PET-OMat-S (machine-learned potential) gives Li3Co2NiO6 (space group C2/m) (+0.8% biaxial strain in the (001) plane) an energy relative to the unstrained cell of 0.744 meV/atom and a mean in-plane stress, positive in tension of 1.794 GPa.

GFN1-xTB (tight binding) gives trigonal ZrSi₃C₄ (space group P3m1) (remark: doubtful) a hole mass (harmonic mean over directions) of 1.652 m_e.

rev-vdW-DF2+U predicts that HoBi (space group Fm-3m) has a volume of 31.9 Å³ per atom. When HoBi (Fm-3m) is measured, the volume is 30.20 Å³/atom (diffraction).

PBEsol gives monoclinic NiAlF₅ (space group C2/m) ((001) plane strained biaxially by +1.6%) a largest spin moment on one atom of 1.704 μB and a mean in-plane stress, positive in tension of 4.163 GPa.

PBEsol predicts that orthorhombic FeCoPtNi (space group Pmmm) (uniaxial strain ∥ [010]: -1.5%, transverse dimensions constant) has a mean distance to the nearest neighbour of 2.523 Å, a shortest distance from Pt to its first shell of neighbours of 2.523 Å and a longest distance from Pt to its first shell of neighbours of 2.570 Å.

revPBE gives CaSrTi2O6 (space group Amm2) an energy of formation of -3.10 eV per atom.

SevenNet-0 (machine-learned potential) gives tetragonal SrSe₂ (space group I4/mcm) a shear modulus (Hill average) of 10.97 GPa, a Young's modulus (Hill average) of 30.02 GPa, an elastic constant C11 of 53.84 GPa, an elastic constant C12 of 37.84 GPa, an elastic constant C13 of 27.32 GPa and an elastic constant C33 of 51.72 GPa.

PET-OMat-S (machine-learned potential) predicts that tetragonal TaNb (space group P4/mmm) has a volume of 18.3 Å³ per atom.

r2SCAN gives beta-brass (CuZn) a volume of 12.5 Å³ per atom. As measured, it has a volume of 12.77 Å³/atom (diffraction).

LDA gives fluorite CeO₂ ((111) plane strained biaxially by +2%) (remark: doubtful) a mean electron mass of 3.42 electron masses.

PET-OMat-S (machine-learned potential) predicts that a freestanding sheet of NbS₂ has a mean in-plane Young's modulus of the sheet of 72.99 N/m.

PET-OMat-S (machine-learned potential) predicts that spinel ZnAl₂S₄ has a volume of 18.3 Å³ per atom. Experimentally, ZnAl2S4 (Fd-3m) has a volume of 17.88 Å³/atom (diffraction).

rigid-ion Morse (force field) gives cubic Ba₂ZrTiO₆ (space group Fm3̄m) (under uniaxial strain of +1% in the [001] direction) a volume of 13.8 Å³ per atom.

MACE-MPA-0 (machine-learned potential) predicts that rhombohedral Co₂NiCu (space group R3m) has a volume of 11.2 Å³ per atom.

LAK predicts that cubic InP (space group F4̄3m) has a calculated band gap of 1.35 eV. Experimentally, InP (F-43m) has a band gap of 1.35 eV (300 K).

r2SCAN predicts that MoPt2-type VNi₂ (under uniaxial strain of +1% in the [100] direction) has a lowest optical phonon at the zone centre (negative if imaginary) of 191.4 cm⁻¹.